* Ga2GeO5 in Pnnm: r²SCAN+rVV10 crystallographic density D<sub>x</sub> 4.98 g/cm³, energy relative to competing phases 37 meV/atom, E<sub>coh</sub> per atom 5.06 eV/atom; vs expt.: density = 4.98 g/cm³
* NaSrHfNbO<sub>6</sub> in F-43m, No. 216: HSE06 hybrid DFT calculated lowest direct bandgap 4.00 eV
* MgCdSi<sub>2</sub>As<sub>4</sub> in I-4, No. 82: r²SCAN+rVV10 crystallographic density D<sub>x</sub> 4.37 g/cm³, energy relative to competing phases -1 meV/atom, E<sub>coh</sub> per atom 3.43 eV/atom
* La3Si in P42/n, (110) surface: DFT (PBEsol) E<sub>surf</sub> 0.89 J m-2
* Ba2SrTeO6 in Fm-3m: TASK calculated TASK band gap indirectness (E<sub>dir</sub> − E<sub>g</sub>) 0.00 eV
* Ag<sub>2</sub>CdGeTeSe<sub>3</sub> in P1, No. 1: r²SCAN+rVV10 cell volume per atom 26.9 Å3/atom
* RbCuHfS<sub>3</sub> in Cmcm, No. 63: an optimally tuned hybrid (PBE-based) tuned short-range exact-exchange admixture 30.0 %, position variance ⟨r²⟩ − ⟨r⟩² of the tuning Wannier function 2.34 Å²
* Na<sub>5</sub>V<sub>2</sub>N<sub>5</sub> in C2/m, No. 12: revTPSS cell volume per atom 12.7 Å3/atom
* CeZrIn<sub>6</sub>(112) in P4/mmm, No. 123: DFT (PBEsol) E<sub>surf</sub> 0.85 J m-2
* DyVO<sub>3</sub> in Pnma, No. 62: r2SCAN meta-GGA (remark: 4f moments left out; the magnetic order is undecided) largest atomic magnetic moment 1.50 μB, volume magnetization μ<sub>0M</sub> 0.42 T, energy of the lowest non-ferromagnetic order relative to the ferromagnetic state 1 meV per magnetic atom; vs expt.: ordered moment = 7.8 μB (single crystal, for Dy, 6 K, single-crystal neutron diffraction)
* Dy<sub>3</sub>CrO<sub>6</sub> in R-3, No. 148: HSE06 hybrid DFT (remark: 4f levels left out) calculated lowest direct bandgap 5.03 eV
* Cu<sub>2</sub>MgGeTe<sub>4</sub> in I-42m, No. 121, neutral tellurium monovacancy (V<sub>Te</sub>), μ_Te at the Te-rich limit: r2SCAN meta-GGA ΔE<sub>f</sub> 1.99 eV